First-principles data

Calculations on MnPd11 (Immm) ((001) biaxial strain, ε = -1.6%) with DFT (r2SCAN) (remark: not the ground state) yield a net spin moment of 0.64 μB/atom.
With HISS, we obtain for NpPd2Ge2 (I4/mmm) (remark: doubtful: it relaxed to a cell whose proportions differ from the given one's by over 8%) a net spin moment of 0.87 μB/atom.
With DFT (r2SCAN), we obtain for Co3AgRu3 (I4mm) a net spin moment of 0.90 μB/atom.
Calculations on CoRu5Sn6 (C2/m) (+1.2% biaxial strain in the (001) plane) with hybrid DFT (HSE06) (remark: doubtful: the cell isn't fully relaxed) yield a net spin moment of 0.44 μB/atom.
With DFT (r2SCAN), we obtain for Co3Pd2Pt3 (P3m1) a net spin moment of 0.97 μB/atom.
Calculations on V3Te4 (C2/m) with BEEF-vdW yield a net spin moment of 0.31 μB/atom.
With DFT (LDA), we obtain for AgCo8 (I4/mmm) a net spin moment of 1.38 μB/atom.
Calculations on ErSeI (Pmmn) with r2SCAN+D3(BJ) (remark: not the ground state) yield a net spin moment of 1.00 μB/atom.
Calculations on CoPt4 (I4/mmm) (AFM stacking of FM (110) layers) with DFT-PBEsol yield a net spin moment of 0.00 μB/atom.
With PBEsol+SOC, we obtain for Pd6CoAl2 (Fmmm) (remark: not the ground state) a net spin moment of 0.24 μB/atom.
With DFT-PBEsol, we obtain for YMn3Al3GaO12 (R-3) (spins 120° order) a net spin moment of 0.00 μB/atom.
Calculations on Cu2UF6 (P321) with HISS yield a net spin moment of 0.22 μB/atom.
Calculations on ErRu2GeC (Cmcm) with DFT-PBEsol yield a net spin moment of 0.54 μB/atom.
Calculations on GdH3 (P6_3/mmc) ((0001) biaxial strain, ε = -2%) with DFT (r2SCAN) yield a net spin moment of 1.75 μB/atom.
With DFT-PBEsol, we obtain for RbNaMnF5 (Pmmm) a net spin moment of 0.50 μB/atom.
Calculations on L12 CrPd3 ((001) in-plane biaxial strain of +1.6%, no out-of-plane cell relaxation) with DFT (r2SCAN) yield a net spin moment of 0.00 μB/atom.
Calculations on Ni3Cd (I4/mmm) (spins alternating (100) planes) with BEEF-vdW yield a net spin moment of 0.00 μB/atom.
With DFT (r2SCAN), we obtain for CrAl (Fd-3m) ((110) in-plane biaxial strain of +3%, no out-of-plane cell relaxation) a net spin moment of 0.00 μB/atom.
With AM05, we obtain for HfCr2In (P4/mmm) (remark: not the ground state) a net spin moment of 1.13 μB/atom.
With v2-sregTM, we obtain for Co3Mn2Pd2Ni (P-4m2) a net spin moment of 1.70 μB/atom.
Calculations on Ag2CrSe2F (Pmmn) (in the ferromagnetic phase) with AM05 yield a net spin moment of 0.50 μB/atom.
Calculations on BaCrS2 (P4/nmm) (AFM ↑↓↑↓) with DFT (r2SCAN) yield a net spin moment of 0.00 μB/atom.
With OFR2, we obtain for Co3Ni (R-3m) ((0001) biaxial strain, ε = -1.5%) a net spin moment of 1.41 μB/atom.
With HSE03, we obtain for Fe3Ni7 (C2/m) ((001) biaxial strain, ε = +1.5%) a net spin moment of 1.55 μB/atom. Experiment gives unstrained Fe0.3Ni0.7 (alloy, Fm-3m) a saturation moment per atom of 1.26 μB (magnetisation).